Simulation summary

crystal	space group	case	theory	remark	result	experiment
gray arsenic	-	+1.2% biaxial strain in the (0001) plane	r2SCAN+D3(BJ)	-	strain normal to the (0001) plane -1.771 %	-
Sr₃BiO₆	R-3	+1% uniaxial strain along [0001], other dimensions held	PBEsol	-	calculated band gap 0.0 eV	-
Li6AsSb	P-6m2	-	PET-OMat-S+D3(BJ) (machine-learned potential)	-	bulk modulus 36 GPa	-
Hg2MgSeTe2	P3m1	-	PBEsol	-	bulk modulus 42 GPa	-
CuGeF₆	R-3	on the lattice of CuSiF6	PBEsol+DMFT	-	largest lasting moment of a d shell in the paramagnet 0.958 μB; largest instantaneous moment of a d shell 0.981 μB	-
Zn₆SSeTe₄	Cm	-	Stillinger-Weber (force field)	-	volume 29 Å³/atom	-
Hf₄NiGaN₂	P-6m2	-	BEEF-vdW	-	formation energy -1.0 eV/atom	-
MgLu₂SiSe₆	R-3	-	vdW-DF-cx	-	mean electron effective mass 0.18 m_e	-
C3H6N8O	P21/c	at 2 GPa	r2SCAN+D3(BJ)	-	lattice constant a 8.099 Å; lattice constant b 7.046 Å; lattice constant c 11.69 Å; density 1.833 g/cm³; mean distance to the nearest neighbour 1.191 Å; shortest distance from N to its first shell of neighbours 1.020 Å	C3H6N8O (P21/c): a = 8.538 Å (single crystal, 115.75 K, single-crystal X-ray diffraction, on the paper's own axes)
ScZn₂SbO₆	R3	-	HSE06	-	calculated smallest direct gap 4.402 eV	-
CeLi₂In	P4/mmm	-	HSE03	-	density of states within about 0.2 eV of the Fermi level 0.537 states/eV per atom; mean Fermi velocity 5.014 10⁵ m/s	-
Ti₄InSiN₂	P-6m2	-	optB88-vdW	-	density of states within about 0.2 eV of the Fermi level 0.552 states/eV per atom	-
wurtzite indium antimonide	-	+3.38% shear strain between [11-20] and [0001]	HSE06	doubtful: the k-mesh, or the interpolation on it, may be too coarse	energy relative to the unstrained cell 2.883 meV/atom; shear stress 0.758 GPa	-
CoNi₄	Immm	-	PET-OMat-S (machine-learned potential)	-	formation energy 0.0 eV/atom	-
NaCaIrH₆	P4/nmm	+1.6% biaxial strain in the (001) plane	DD-RSH-CAM	-	calculated band gap 5.9 eV	-
Ga4Al3N2As5	Imm2	-	PBE0	-	calculated band gap 1.2 eV	-